| Crystal | Symmetry | Case | measured | Functional | Remark | Result |
|---|---|---|---|---|---|---|
| cubic ordered Ga$_{0.75}$Al$_{0.25}$N | P-43m, no. 215 | -0.8% uniaxial strain along [001] | Ga0.75Al0.25N (alloy, P63mc): band gap 3.95 eV (film, 106 nm, 300 K, spectroscopic ellipsometry) | vdW-DF | - | computed smallest direct gap 2.599 eV |
| MgGeN2 | R-3m | - | - | DFT-PBEsol | - | enthalpy of formation -0.51 eV/atom |
| BaRhIrAl2 | I-4m2 | - | - | SG4 | - | volume per atom 20.1 Å³ per atom |
| orthorhombic MoHfSi | Fmmm, no. 69 | - | - | DFT-r2SCAN | - | enthalpy of formation -0.51 eV/atom |
| Li2TiN2 | P-3m1 | +2.4% uniaxial strain along [1-100] | - | r2SCAN+D3(BJ)-ATM | - | volume per atom 8.7 Å³ per atom |
| γ'-MoC | P6$_{3}$/mmc, no. 194 | at 4 GPa | - | DFT-HSE06 | - | volume per atom 10.1 Å³ per atom |
| trigonal Ba$_{4}$B$_{2}$O$_{6}$BrCl | P3m1, no. 156 | - | - | MACE-MPA-0+D3(BJ) (machine-learned potential) | - | volume per atom 20.6 Å³ per atom |
| tetragonal Mg$_{3}$BN$_{3}$ | P4/mmm, no. 123 | - | - | DFT (LDA) | doubtful: the gap is so narrow that the bands may be inverted | electron band mass 0.26 m₀ |
| monoclinic Sr$_{9}$Te$_{2}$Se | C2/m, no. 12 | - | - | DFT-HSE06 | - | near-Fermi-level density of states (DOS, window half-width ≈ 0.4 eV) 0.660 states/eV per atom |
| trigonal SnZrHfC | P-3m1, no. 164 | - | - | DFT-HSE06 | - | computed energy band gap 0.00 eV |
| monoclinic NaKCs$_{4}$At$_{6}$ | C2/m, no. 12 | - | - | DFT (LDA) | - | hole effective mass (harmonic mean over directions) 0.853 m₀; alloy formation enthalpy from the P-3m1 parent compounds Cs$_{2}$KAt$_{3}$ and Cs$_{2}$NaAt$_{3}$ 1.592 meV per atom |
| monoclinic HgCu$_{2}$GeS$_{2}$Se$_{2}$ | C2, no. 5 | - | - | PET-OMat-S+D3(BJ) (machine-learned potential) | without LO-TO splitting | highest phonon wavenumber at q = 0 (without LO–TO splitting) 353 1/cm |
| orthorhombic Zr$_{2}$ScLa$_{3}$Mg$_{2}$O$_{2}$ | Fmmm, no. 69 | - | - | MACE-MPA-0 (machine-learned potential) | - | bulk modulus K 75 GPa |
| SrPtNi | Imma | - | - | DFT-HSE06 | - | enthalpy of formation -0.48 eV/atom |
| tetragonal Al$_{4}$GaN$_{2}$P$_{3}$ | I-4m2, no. 119 | +0.8% biaxial strain in the (001) plane | - | DFT-r2SCAN | - | cell length a 3.608 Å; lattice parameter c 24.36 Å; mass density 3.127 g/cm³; ⟨d$_{NN}$⟩ 2.127 Å; minimum first-shell distance around Ga 2.298 Å; longest Ga bond length in the first coordination shell 2.298 Å |
| HfNi2Si2 | I4/mmm | - | - | DFT-HSE06 | without LO-TO splitting | highest phonon wavenumber at q = 0 (without LO–TO splitting) 501 1/cm |
| 2H-NiBaO3 | - | +3% (0001) biaxial strain | - | rev-vdW-DF2 | - | strain energy 14.46 meV per atom; mean biaxial stress (tension positive) 5.531 GPa |
| orthorhombic YIn$_{2}$Sc$_{3}$N$_{6}$ | Amm2, no. 38 | - | - | DFT-PBEsol | - | volume per atom 12.2 Å³ per atom |
| zinc-blende Si$_{0.5}$Ge$_{0.5}$ | - | +3.6% uniaxial strain along [001], other dimensions held | - | DFT-HSE06 | - | ⟨d$_{NN}$⟩ 2.433 Å; minimum first-shell distance around Ge 2.433 Å; longest Ge bond length in the first coordination shell 2.433 Å |
| tetragonal BeCdGe$_{2}$Bi$_{4}$ | I-4, no. 82 | - | - | SevenNet-0 (machine-learned potential) | - | wavenumber of the lowest-lying optical phonon at the Brillouin zone centre (negative if imaginary) 25.54 1/cm |
| cubic TlLi$_{3}$ | Fm-3m, no. 225 | +1% biaxial strain in the (111) plane, other dimensions held | - | HISS | - | near-Fermi-level density of states (DOS, window half-width ≈ 0.2 eV) 0.341 states/eV per atom; mean magnitude of the group velocity on the Fermi surface 9.820 10⁵ m/s; strain energy 0.715 meV per atom; mean biaxial stress (tension positive) 0.632 GPa |
| monoclinic Ni$_{6}$Pt$_{2}$PdMn$_{3}$ | C2/m, no. 12 | - | - | DFT-PBEsol | - | alloy formation enthalpy from the P4/mmm parent compounds MnPtNi$_{2}$ and MnPdNi$_{2}$ -2.745 meV per atom; ν$_{VRH}$ 0.291; speed of sound (longitudinal, polycrystalline) 5.440 km/s; polycrystalline transverse sound velocity 2.953 km/s; θ$_{D}$ from elastic constants 427.7 K |
| orthorhombic Si | Cmcm, no. 63 | - | Si (phase not stated): band gap 1.12 eV (indirect, intrinsic) | DFT-r2SCAN | - | computed energy band gap 0.00 eV |
| orthorhombic InCo$_{3}$Mn$_{2}$ | Cmmm, no. 65 | - | - | DFT-PBEsol | - | wavenumber of the lowest-lying optical phonon at the Brillouin zone centre (negative if imaginary) 99.74 1/cm |
| Al5C3N | P63mc | +1% biaxial strain in the (0001) plane | - | DFT-r2SCAN | - | perpendicular strain ε$_{⊥}$ along the (0001) normal -0.307 % |
| tetragonal MoTi$_{4}$ | I4/m, no. 87 | - | - | vdW-DF-C09 | - | near-Fermi-level density of states (DOS, window half-width ≈ 0.2 eV) 1.567 states/eV per atom |
| tetragonal ordered CdS$_{0.2}$Te$_{0.8}$ | I-4, no. 82 | - | - | DFT-PBEsol | doubtful | static dielectric constant 11.9 |
| rhombohedral SrClBr | R-3m, no. 166 | on the lattice of BaClBr | - | r2SCAN+D3(BJ) | - | computed energy band gap 4.92 eV |
| tetragonal ordered Hf$_{1.5}$Zr$_{0.5}$Pd | P4mm, no. 99 | - | - | DFT-r2SCAN | - | ρ$_{0}$ × λ (∥ c) 15.50 10⁻¹⁶ Ω m² |
| tetragonal Nb$_{2}$HfN | P4/nmm, no. 129 | - | - | DFT (LDA) | - | computed energy band gap 0.00 eV |
| orthorhombic Al$_{3}$Zn$_{3}$Cu$_{3}$Ni$_{2}$Co | Cmm2, no. 35 | - | - | PBEsol+DMFT | - | largest screened d-shell local moment in the paramagnetic phase 0.365 Bohr magnetons; largest instantaneous d-electron local moment 1.335 Bohr magnetons; effective mass enhancement 1.325 |
| orthorhombic PtBaAs$_{2}$ | Cmcm, no. 63 | - | - | SevenNet-l3i5 (machine-learned potential) | - | volume per atom 24.0 Å³ per atom |